Simulation summary

DFT (LDA) predicts that AuBiS$_2$ [P3m1] (on the lattice of AuBiSe2) has a density of states within about 0.2 eV of the Fermi level of 0.242 states/eV per atom and a mean Fermi velocity of 3.993 10⁵ m/s.
vdW-DF-C09 gives Ni3Zn3Ge2 [Pmm2] (+2.25% shear strain between [001] and [010]) a density of states within about 0.2 eV of the Fermi level of 0.402 states/eV per atom, an energy relative to the unstrained cell of 1.101 meV/atom and a shear stress of 1.120 GPa.
DFT (LDA) gives moncheite (platinum ditelluride) (+1% uniaxial strain along [0001]) a density of states within about 0.2 eV of the Fermi level of 0.428 states/eV per atom and a mean Fermi velocity of 5.553 10⁵ m/s.
r2SCAN+D4 predicts that LiBiS3 [R-3c] has a density of states within about 0.2 eV of the Fermi level of 0.696 states/eV per atom.
PBE+D3(BJ) gives SnGe3 [R3m] (+2% biaxial strain in the (11-20) plane) a density of states within about 0.2 eV of the Fermi level of 0.079 states/eV per atom, an energy relative to the unstrained cell of 7.167 meV/atom and a mean in-plane stress, positive in tension of 2.111 GPa.
DFT (LDA) gives Nb$_2$Ru$_4$CuAl$_3$ [Amm2] (-0.8% biaxial strain in the (010) plane) a density of states within about 0.2 eV of the Fermi level of 0.535 states/eV per atom, an energy relative to the unstrained cell of 1.991 meV/atom and a mean in-plane stress, positive in tension of -2.885 GPa.
WC gives TiTa [Cmmm] a density of states within about 0.2 eV of the Fermi level of 1.712 states/eV per atom and a mean Fermi velocity of 3.680 10⁵ m/s.
rev-vdW-DF2 gives ZrPdTe$_2$S$_2$ [P2/m] (on the lattice of PtPdTe2S2) a density of states within about 0.2 eV of the Fermi level of 0.285 states/eV per atom.
AM05 predicts that Cu$_6$Ir$_3$Pt [P-6m2] (+2.4% biaxial strain in the (0001) plane) has a density of states within about 0.2 eV of the Fermi level of 1.006 states/eV per atom.
DFT (r2SCAN) gives tungsten mononitride [P6$_3$/mmc] (-1.5% biaxial strain in the (0001) plane) a density of states within about 0.2 eV of the Fermi level of 0.284 states/eV per atom, an energy relative to the unstrained cell of 12.46 meV/atom and a mean in-plane stress, positive in tension of -13.65 GPa.
DFT (r2SCAN) gives CaMnSi [P4/nmm] a density of states within about 0.2 eV of the Fermi level of 0.664 states/eV per atom, a spin polarisation near the Fermi level of -48.45 % and a largest spin moment on one atom of 2.505 μB. Experimentally, it has an ordered moment of 3.3 μB (for Mn, roughly, by neutron diffraction).
DFT (PBEsol) predicts that ordered Hf$_{0.5}$Ti$_{0.5}$Se$_2$ [Cmmm] (+4.5% uniaxial strain along [100], other dimensions held) has a density of states within about 0.2 eV of the Fermi level of 0.131 states/eV per atom, an energy relative to the unstrained cell of 22.23 meV/atom and a uniaxial stress, positive in tension of 6.400 GPa.
DFT (PBEsol) gives AuMnP [P-62m] a density of states within about 0.2 eV of the Fermi level of 0.757 states/eV per atom, a spin polarisation near the Fermi level of -31.58 % and a largest spin moment on one atom of 3.339 μB.
DFT (PBE) gives TaWMo$_2$N$_4$ [P3m1] (-1.5% uniaxial strain along [0001]) a density of states within about 0.2 eV of the Fermi level of 0.347 states/eV per atom.
DFT (LDA) gives Ni3Al4 [C2/m] (on the lattice of Ni3Sn4) a density of states within about 0.2 eV of the Fermi level of 0.503 states/eV per atom.
BLYP gives MnFeRuNi$_5$ [Pmm2] a density of states within about 0.2 eV of the Fermi level of 1.077 states/eV per atom, a spin polarisation near the Fermi level of -3.62 % and a largest spin moment on one atom of 2.775 μB.
DFT (PBEsol) gives VTiCN [R3m] (+2.4% uniaxial strain along [0001]) a density of states within about 0.2 eV of the Fermi level of 0.410 states/eV per atom, a mean Fermi velocity of 4.264 10⁵ m/s, an energy relative to the unstrained cell of 7.631 meV/atom and a uniaxial stress, positive in tension of 11.50 GPa.
rVV10 gives Pb$_2$Ge$_2$Se$_3$Te$_3$ [Cm] a density of states within about 0.2 eV of the Fermi level of 0.596 states/eV per atom.
WC gives IrCo$_3$ [Cmmm] a density of states within about 0.2 eV of the Fermi level of 1.375 states/eV per atom, a mean Fermi velocity of 2.939 10⁵ m/s, a spin polarisation near the Fermi level of -40.86 % and a largest spin moment on one atom of 1.867 μB.
PBE+SOC predicts that GeSi$_2$C$_2$Sn [Imm2] has a density of states within about 0.2 eV of the Fermi level of 0.254 states/eV per atom.
DFT (PBEsol) predicts that Ca$_2$In$_3$As$_3$ [P4mm] (+1% uniaxial strain along [110]) has a density of states within about 0.2 eV of the Fermi level of 0.284 states/eV per atom, an energy relative to the unstrained cell of 0.399 meV/atom and a uniaxial stress, positive in tension of 0.587 GPa.
DFT (LDA) predicts that Ni3Sn2Bi2 [C2/m] (remark: doubtful: the k-mesh, or the interpolation on it, may be too coarse) has a density of states within about 0.2 eV of the Fermi level of 0.447 states/eV per atom.
DFT (PBEsol) predicts that Mo$_6$PtSi [Pm-3] (remark: doubtful) has a density of states within about 0.2 eV of the Fermi level of 0.436 states/eV per atom.
DFT (r2SCAN) gives manganese diboride [P6/mmm] (-1.2% biaxial strain in the (11-20) plane) (remark: not the ground state) a density of states within about 0.2 eV of the Fermi level of 0.421 states/eV per atom, a mean Fermi velocity of 3.762 10⁵ m/s, a spin polarisation near the Fermi level of 39.25 % and a largest spin moment on one atom of 2.725 μB. As measured, unstrained MnB2 (P6/mmm) has an ordered moment of 2.6 μB (for Mn, by neutron diffraction).